Computed values

According to PBEsol, t-ZrO2 has a calculated band gap of 4.0 eV. Experimentally, it has a band gap of 5.8 eV (tetragonal).
At the HSE06 level, Sb-site Ge in Na3As-type Rb3Sb (1/6 substitution) (remark: doubtful) shows a total spin moment m_s of the cell of 1 μB.
According to PET-OMat-S (machine-learned potential), the (100) surface of MgZn4SeTe4 (space group Imm2) (8.7 Å film) has a specific surface energy of 0.2 J/m².
According to LDA, a two-dimensional crystal of CoCrS2Br2 (space group Pmm2, orthorhombic) (1 layer thick) (remark: doubtful: it includes the strain energy of another functional's geometry) has an enthalpy of formation of -0.7 eV per atom.
At the PBEsol level, the (001) surface of MnP-type PdSi (space group Pnma) (12.2 Å film) shows a specific surface energy of 1.8 J/m².
At the PBEsol level, GaAlNP (space group P3m1, trigonal) (remark: doubtful) shows an elastic stiffness constant C44 of 48.94 GPa, a Hill-averaged Poisson ratio of 0.288, a hardness (Vickers, empirical estimate) of 8.234 GPa, a longitudinal wave speed c_L in a polycrystal of 6.925 km/s, a transverse elastic wave velocity in the polycrystal of 3.780 km/s and an elastic-constant Debye temperature T_D of 504.4 K.
At the PBEsol level, Si-site Ga in MoNiSi (space group F-43m, cubic) (25% Ga-doped) shows an a-axis length of 5.558 Å, an avg. dopant–NN distance (4 neighbors) of 2.469 Å and a change in average atomic volume of 0.998 %.
According to PBE+D3(BJ), neutral Te on the Bi site (next to 3 Se and 3 Te) in Bi2Sb2Se3Te3 (space group Cm, monoclinic) (30-atom supercell, referenced to the pure elements) has a formation energy of 1.2 eV.
At the HSE03 level, wurtzite MgO(10-10) surface (space group P6_3mc, hexagonal) (t_film = 5.7 Å) shows an ionization potential (IP) of 6.5 eV. In the lab, MgO (Fm-3m) shows an ionisation energy of 6.7 eV (MIES).
At the LDA level, HfTiSe4(110) surface (space group I4_1/amd, tetragonal) (t_film = 12.5 Å) shows an ionization potential (IP) of 6.1 eV.
According to PBE, monoclinic GaAlO3(001) surface (t_film = 11.2 Å) has an ionization potential (IP) of 7.0 eV.
According to PBEsol, a (001) film of MnSe2 (about 9 Å thick) (remark: not the ground state) has a density of states within about 0.2 eV of the Fermi energy of 0.617 states/eV per atom, a DOS spin polarization near E_F of -55.43 % and a maximum spin magnetic moment on a single atom of 2.974 μB.
At the r2SCAN level, a neutral N vacancy (next to 1 Nb, 3 Ta and 1 V) in Ta3Nb2VN6 (space group P3, trigonal) (36-atom supercell, referenced to the pure elements) (remark: doubtful: it includes the strain energy of another functional's geometry) shows a formation energy of 3.4 eV.
At the optB88-vdW level, Nb-site Zr in NbSi2 (space group P3_112, trigonal) (1/9 substitution) shows a density of states within about 0.4 eV of the Fermi energy of 0.302 states/eV per atom.
At the PBEsol level, Cd2TiSnO6 (space group R3, rhombohedral) shows an incompressibility of 153 GPa.
At the PBEsol level, MnP-type NiSi(001) surface (space group Pnma, orthorhombic) (t_film = 11.0 Å) shows a density of states within about 0.2 eV of the Fermi energy of 0.376 states/eV per atom.
At the HSE06 level, half-Heusler ZrPtSn shows a calculated min. direct gap of 2.163 eV.
At the PBEsol level, GeC2Si3N8 (space group Pm, monoclinic) shows a calculated band gap of 1.7 eV.
According to PW91, alpha-Sn(311) surface (space group Fd-3m, cubic) (H-capped slab of thickness 11.8 Å) has a calculated min. direct gap of 0.249 eV. Experimentally, bulk Sn (α (gray tin), Fd-3m) has a band gap of 0.0 eV (zero-gap).
According to rev-vdW-DF2, a two-dimensional crystal of C (space group R-3m, rhombohedral) (layer count 5) has a work function Φ of 4.5 eV. When C (graphene, P63/mmc) is measured, the work function is 4.6 eV (monolayer).
At the HSEsol level, a two-dimensional crystal of Sb2Se2Te (space group R-3m, rhombohedral) (1 layer thick) shows a calculated band gap of 1.2 eV.
At the PBE level, Y2HfSiO7(010) surface (space group Cm, monoclinic) (t_film = 4.6 Å) shows an electron affinity χ of 1.6 eV.
At the HSE06@PBE level, a film, in (010) orientation, of HfSnO4 (approximately 7 Å in thickness, {100}-oriented with respect to the parent tetragonal axes) shows a calculated min. direct gap of 3.943 eV.
At the vdW-DF level, WS2 (space group P6_3/mmc, hexagonal) shows a mean atomic volume of 20 Å³ per atom. Measurements on WS2 (P63/mmc) find a volume of 17.68 Å³/atom (diffraction).